Calculated properties

| crystal | symmetry | system | method | remark | result | measured |
|---|---|---|---|---|---|---|
| zinc-blende SnC | F-43m | at 8 GPa | PET-OMat-S (machine-learned potential) | - | V/N 15.5 Å³/atom | - |
| tetragonal I1 La1 S4 Sc2 | P4/mmm | uniaxially strained by -1% along [100] | DFT (LDA) | - | V/N 29.0 Å³/atom | - |
| cubic PbTiO3 | Pm-3m | - | MACE-MPA-0 (machine-learned potential) | without LO-TO splitting | ω_max(Γ) 458 cm⁻¹ | PbTiO3 (tetragonal, P4mm): highest zone-centre phonon 794 cm⁻¹ (single crystal, A1(LO3) mode, Raman) |
| rhombohedral Ge1 Si3 | R3m | -2.4% equibiaxial strain in (0001) | RPBE | - | calculated E_g 0.33 eV | - |
| orthorhombic Al1 As1 Ga2 P2 | Imm2 | - | DFT-PBEsol | - | ΔE_f -0.42 eV per atom | - |
| hcp Cu | P63/mmc | -1% biaxial strain in the (0001) plane | DFT-PBEsol | - | N(E) within ~0.2 eV of E_F 0.322 states/eV per atom; mean Fermi speed 10.12 10⁵ m/s; strain energy per atom 2.659 meV atom⁻¹; mean in-plane stress σ_∥ (positive = tensile) -3.634 GPa | - |
| cubic spinel zinc indate | - | - | DFT-PBEsol | without LO-TO splitting | ω_max(Γ) 575 cm⁻¹ | - |
| MgLi2 | Fd-3m | - | PET-MAD-S 1.6 (machine-learned potential) | without LO-TO splitting | ω_max(Γ) 505 cm⁻¹ | - |
| orthorhombic S3 Se1 Sn2 | Imm2 | +2.4% [100] uniaxial strain, lateral dimensions fixed | DFT-PBEsol | - | electron effective mass m* 0.39 m0 | - |
| SnGe | P3m1 | - | DFT (r2SCAN) | - | unit-cell edge length a 4.333 Å; lattice parameter c 21.42 Å; theoretical density 5.475 g/cm³; mean distance to the closest neighbouring atom 2.613 Å; min. NN distance for Sn 2.650 Å | - |
| monoclinic Ge2 Nb1 Si2 Ti1 | C2 | - | DFT (LDA) | - | N(E) within ~0.2 eV of E_F 0.282 states/eV per atom | - |
| monoclinic Hf2 Si4 Ti1 Zr1 | Pm | - | DFT (r2SCAN) | - | ΔE_f -0.86 eV per atom | - |
| CdI2-type platinum diselenide | - | - | DFT (LDA) | - | compression modulus 78 GPa | - |
| rhombohedral Ga2 Ir1 Pt1 Sc4 | R-3m | (0001) in-plane biaxial strain of +1.6%, no out-of-plane cell relaxation | DFT-PBE | - | N(E) within ~0.2 eV of E_F 0.493 states/eV per atom | - |
| monoclinic Nb1 O10 Ta2 V1 | Pm | +2% equibiaxial strain in (100) | PET-OMat-S (machine-learned potential) | - | V/N 14.3 Å³/atom | - |
| D023 zirconium trialuminide | - | - | PET-MAD-S 1.6 (machine-learned potential) | - | V/N 17.3 Å³/atom | volume 17.34 Å³/atom (diffraction) |
| high quartz (silicon dioxide) | - | - | WC | - | calculated E_g 5.76 eV | SiO2 (quartz, P3121): band gap 9.0 eV (approximate) |
| monoclinic As1 Ga4 P2 Sb1 | Cm | - | TASK | - | calculated E_g 1.02 eV | - |
| S1 Se1 Ti1 | - | nanosheet | DFT-PBEsol | - | N(E) within ~0.2 eV of E_F 0.269 states/eV per atom; average in-plane Young's modulus of the sheet 64.56 N/m | - |
| rhombohedral C1 Cr2 N1 | R-3m | ferromagnetic | DFT-PBEsol | - | N(E) within ~0.4 eV of E_F 0.844 states/eV per atom; DOS spin polarization near E_F 41.22 %; largest atomic spin magnetic moment 1.444 μ_B | - |
| spinel iron thioindate | - | - | DFT-PBEsol | - | N(E) within ~0.4 eV of E_F 0.378 states/eV per atom; DOS spin polarization near E_F -90.87 %; largest atomic spin magnetic moment 3.054 μ_B | - |
| PtPdNi2 | I4/mmm | - | EAM (force field) | - | compression modulus 200 GPa | - |
| KInSe2 | P-4m2 | - | DFT-PBEsol | doubtful | static dielectric constant ε_0 8.1 | - |
| Cd3SeTe2 | Imm2 | +2.25% biaxial strain in the (001) plane, other dimensions held | PET-OMat-S+D3(BJ) (machine-learned potential) | - | strain energy per atom 8.979 meV atom⁻¹; mean in-plane stress σ_∥ (positive = tensile) 1.850 GPa | - |